Computed values

Formula & Space group & System & Functional & Remark & Result & experiment \\
\hline
VIr$_6$Rh & No. 123 & neutral H interstitial defect, supercell of 32 atoms & r²SCAN & - & largest shift of a host atom 0.097 Å & - \\
Y2Ag2Sn & P4/mbm & (100) surface, 7.6 Å film & HSE & - & calculated band gap 0.00 eV & - \\
Sn3Pt2S10 & C2/m & - & r2SCAN+rVV10 & - & energy of formation -0.58 eV/atom & - \\
Rb$_2$TcF$_6$ & No. 164 & neutral Rb interstitial, supercell of 27 atoms & r²SCAN & doubtful: the average over energy may be far from the value at the Fermi level itself, and can even change the other way & density of states within about 0.4 eV of the Fermi level 0.897 states/eV per atom & - \\
ordered Cd$_{0.6}$Hg$_{0.2}$Zn$_{0.2}$S & No. 160 & - & PET-MAD-S 1.6 (machine-learned potential) & without LO-TO splitting & top optical phonon 327 cm-1 & - \\
Mg3N2 & Ia-3 & Sn substituting for Mg, 1 in 24 & HSE & - & calculated widest gap near the Fermi level 1.407 eV; calculated gap between filled and empty levels 0.774 eV & undoped Mg3N2 (Ia-3): band gap = 2.8 eV \\
Ti$_6$PtTe$_2$ & No. 189 & (10-10) surface plane, film thickness 6.2 Å & HISS & - & density of states within about 0.2 eV of the Fermi level 0.758 states/eV per atom & - \\
Tl$_2$BiAsTe$_4$ & No. 10 & Si substituting for As, site fraction 1/4 & DFT-LDA & - & substitution energy 0.51 eV & - \\